Simulation summary

NaAgBi (P-6m2) by r²SCAN+rVV10 => atomic volume 25 Å^3/atom
AgI (Fm-3m), no spin by r²SCAN+rVV10 => theoretical band gap 1.1 eV; vs lab value: AgI (P63mc): band gap 2.8 eV
Li2BeO2 (Ibam, #72) by r²SCAN => E_f -2.3 eV atom⁻¹
Mn3C (I-42m, #121) by r²SCAN => theoretical band gap 0.0 eV
Sr3Mn2Ni4P6 (I4/mmm, #139) by r²SCAN => magnetic moment 0.0 μB/atom
Ti2TaO6Br (Cmcm, #63) by r²SCAN+rVV10 => average electron effective mass 0.74 m_e
IrOF4 (C2221, #20) by r²SCAN+rVV10 => calculated density 6.22 g/cm3, crystal binding energy relative to isolated atoms 3.75 eV atom⁻¹
ordered Na2.5Li0.5Bi (P-6m2, #187) by r²SCAN+rVV10 => magnetic moment 0.0 μB/atom
KCu4As2 (R-3m) by GGA-PBE => E_f -0.2 eV atom⁻¹
Rh2Sb (Pnma, #62) by GGA-PBE => atomic volume 16 Å^3/atom; vs lab value: volume 15.89 Å³/atom (diffraction)
KLiTiS3 (C2/c, #15) by r²SCAN => magnetic moment 0.0 μB/atom
ordered KBr0.5Cl0.5 (I41/amd, #141) by HSEsol => theoretical band gap 5.9 eV